DFT results

compound & symmetry & system & method & remark & result & expt. \\
\hline
TiNbN2 & Imma & - & GGA-PBE & - & average volume per atom 10.2 Å³/atom & - \\
lanthanum lutetium oxide (La$_3$LuO$_6$) & Pm & +5.4% shear strain between [001] and [010] & GGA-PBE & doubtful & conduction-band effective mass 1.75 mₑ & - \\
titanium oxide (TiO$_2$) & P3$_2$21 & +2.4% biaxial strain in the (0001) plane & HSE03 & - & calculated electronic band gap 4.51 eV & unstrained TiO2 (tetragonal): band gap 3.1 eV \\
Co-Pt compound Co$_3$Pt$_2$ & C2/m & - & EAM (force field) & - & arithmetic mean of the Voigt and Reuss shear moduli 58.07 GPa; E$_{Hill}$ 160.1 GPa; isotropic Poisson ratio (VRH) 0.379; speed of sound (longitudinal, polycrystalline) 4.436 km s⁻¹; transverse wave speed c$_T$ in a polycrystalline solid 1.961 km s⁻¹; Debye temperature (elastic) 284.2 K & - \\
titanium platinum telluride (TiPtTe$_4$) & P2/m & - & rev-vdW-DF2 & - & formation energy -0.45 eV/atom & - \\
AgSbO2 & P4mm & - & PBE+D3(BJ) & - & average volume per atom 14.7 Å³/atom & - \\
NaLaI4 & Pmc21 & - & vdW-DF-cx & doubtful: it includes the strain energy of another functional's geometry & formation energy -1.84 eV/atom & - \\
As1 Ga6 P5 & P3m1 & - & GGA-PBEsol & - & lowest q = 0 optical phonon frequency ν$_{opt}$ (minus sign if imaginary) 46.09 cm⁻¹ & - \\
Bi1 Ga1 H2 Te2 & Pmm2 & - & r2SCAN meta-GGA & doubtful: it includes the strain energy of another functional's geometry & formation energy 0.21 eV/atom & - \\
niobium tungsten sulfide (NbWS$_4$) & - & free-standing 2D crystal, +1% biaxial strain in its plane & rSCAN & - & work function 6.14 eV & - \\
C5 Ge1 & P3m1 & +2.4% biaxial strain in the (0001) plane, other dimensions held & HSE06 hybrid DFT & - & calculated smallest valence-to-conduction band gap at the same k-point 3.673 eV & - \\
ordered Sr$_{0.5}$Ca$_{0.5}$O & R$\bar{3}$m & +1.2% uniaxial strain along [0001] & DFT-LDA & - & elastic strain energy 1.181 meV per atom; longitudinal stress in uniaxial tension (+) or compression (−) 2.147 GPa & - \\
ordered Mg$_{0.5}$Zn$_{0.5}$O & P$\bar{6}$m2 & -0.75% biaxial strain in the (10-10) plane & HSE06 hybrid DFT & - & calculated smallest valence-to-conduction band gap at the same k-point 3.788 eV & Mg0.5Zn0.5O (alloy, P63mc): band gap 4.5 eV (film) \\
NiPt6Ga & P4/mmm & - & WC & doubtful & highest spin magnetic moment among all atomic sites 0.460 μ_B & - \\
titanium cobalt silicide (TiCoSi) & Pnma & -1.5% uniaxial strain along [010] & PET-MAD-S 1.6 (machine-learned potential) & - & average volume per atom 12.7 Å³/atom & - \\
Li5Sb & R32 & +1.6% biaxial strain in the (0001) plane & PET-MAD-S 1.6 (machine-learned potential) & - & average volume per atom 18.7 Å³/atom & - \\
B1 Ga7 P8 & Pm & - & GGA-PBEsol & doubtful & ε$_∞$ (isotropic average) 10.74; mean long-wavelength refractive index 3.277 & - \\
Pt-Fe-Ni compound PtFeNi$_2$ & Pmmm & - & GGA-PBEsol & not the ground state & average volume per atom 11.9 Å³/atom & - \\
BaCoF4 & Cmc21 & +0.5% biaxial strain in the (001) plane & MACE-MPA-0 (machine-learned potential) & - & average volume per atom 16.4 Å³/atom & unstrained BaCoF4 (Cmc21): volume 15.11 Å³/atom (296 K, diffraction) \\
neodymium copper oxide (Nd$_2$CuO$_4$) & I4/mmm & +0.75% biaxial strain in the (001) plane & GGA-PBEsol & - & out-of-plane strain normal to (001) -0.444 % & - \\
KBiTi2O6 & P4/mmm & - & GW (G0W0@PBE) & - & calculated electronic band gap 3.12 eV & K0.5Bi0.5TiO3 (alloy, P4mm): optical gap 3.01 eV (ceramic, direct-gap Tauc plot, UV-visible Tauc plot) \\
Li1 Mo1 O5 P1 & Pnma & - & DFT-LDA & - & electronic DOS in a window of about ±0.4 eV centered on the Fermi energy 0.272 states/eV per atom; spin polarisation in the vicinity of the Fermi level 11.58 %; highest spin magnetic moment among all atomic sites 0.758 μ_B & - \\
barium tin lead oxide (Ba$_2$SnPbO$_6$) & P4/mmm & -3% biaxial strain in the (100) plane, other dimensions held & GGA-PBEsol & - & elastic strain energy 31.04 meV per atom; average in-plane stress (tensile positive) -11.91 GPa & - \\
InGaP2 & P-4m2 & on the lattice of InGaAs2 & GGA-PBE & - & elastic stiffness coefficient c$_{44}$ 37.85 GPa; isotropic Poisson ratio (VRH) 0.115; speed of sound (longitudinal, polycrystalline) 4.391 km s⁻¹; transverse wave speed c$_T$ in a polycrystalline solid 2.896 km s⁻¹; Debye temperature (elastic) 316.1 K & - \\